{"compound": "Mg3Au", "space_group": "P63/mmc", "method": "PBE", "cell volume per atom [Å³/atom]": 20.5, "experimental value": "volume 19.72 Å³/atom (diffraction)"}
{"compound": "GaAlO3", "space_group": "Cm, #8", "system": "+0.5% biaxial strain in the (001) plane", "method": "SevenNet-l3i5 (machine-learned potential)", "cell volume per atom [Å³/atom]": 10.4}
{"compound": "Si2CGe", "space_group": "Pm, #6", "method": "rev-vdW-DF2", "cell volume per atom [Å³/atom]": 16.4}
{"compound": "CsCl-type TiPd", "method": "PET-OMat-S (machine-learned potential)", "cell volume per atom [Å³/atom]": 16.0, "experimental value": "volume 16.08 Å³/atom (diffraction)"}
{"compound": "rock-salt SrSe", "space_group": "Fm-3m", "method": "PBEsol+D3(BJ)", "cell volume per atom [Å³/atom]": 28.7, "experimental value": "volume 30.23 Å³/atom (diffraction)"}
{"compound": "YZrTe2", "space_group": "R-3m, #166", "system": "at 6 GPa", "method": "PBE", "cell volume per atom [Å³/atom]": 25.4}
{"compound": "CdS", "space_group": "P3m1, #156", "method": "PET-OMat-S (machine-learned potential)", "cell volume per atom [Å³/atom]": 26.1, "experimental value": "CdS (F-43m): volume 24.81 Å³/atom (diffraction)"}
{"compound": "LaAl3C3", "space_group": "P6_3/mmc, #194", "method": "PET-OMat-S (machine-learned potential)", "cell volume per atom [Å³/atom]": 13.6}